First-principles data

At the HSE06 level, Br substituting for Te in Cu2CdSiS2Te2 (C2) (1 in 8) (remark: doubtful: it includes the strain energy of another functional's geometry) shows a substitution energy of 0.96 eV.
At the r2SCAN level, CaYSn2 (P4/mmm) shows a lattice constant a of 3.511 Å and a unit cell dimension c of 8.857 Å.
At the LDA level, Bi substituting for Ti in Ti2AlN (P63/mmc) (1 in 16) shows a density of states within about 0.4 eV of the Fermi energy of 0.468 states/eV per atom.
At the PET-OMAD-S (machine-learned potential) level, Nb3Ta2Zr (P4/mmm, tetragonal) shows a volume per atom of 18.2 Å3/atom.
At the vdW-DF-cx level, the (101) surface plane of Al2CuNi3 (P4/mmm, tetragonal) (8.2 Å thick) shows a work function φ of 4.34 eV.
According to r2SCAN, Co4Nb4Si3Ge (P-43m, cubic) has a formation energy per atom of -0.61 eV per atom.
According to PBEsol, the (10-11) surface plane of Al7La6 (R-3m, rhombohedral) (14.9 Å thick) has a work function φ of 2.96 eV.
According to PBEsol, a Sb dopant on a Pb site in Pb3Sc5 (P63/mcm, hexagonal) (1 out of 12) has a substitution energy of -1.00 eV.
At the HSE06 level, NbTiZr2N4 (P-6m2, hexagonal) shows a density of states within about 0.2 eV of the Fermi energy of 0.319 states/eV per atom.
At the PBEsol level, a Si dopant on an As site (site 3 of 4) in Ga6PAs4Sb (Pmm2, orthorhombic) (1 out of 8) shows a substitution energy of 1.29 eV.
According to PBEsol, the (101) surface plane of ZnCu2I4 (I-42m, tetragonal) (5.3 Å thick) has a calculated minimum vertical band gap of 2.477 eV. In experiments on ZnCu2I4 (I-42m), the band gap is 3.1 eV (film, optical absorption).
At the HSE06 level, the (110) surface of Fe4Al3Si (P4/mmm) (4.0 Å film) (remark: doubtful) shows a spin polarisation of the electronic states near the Fermi level of 16.98 %.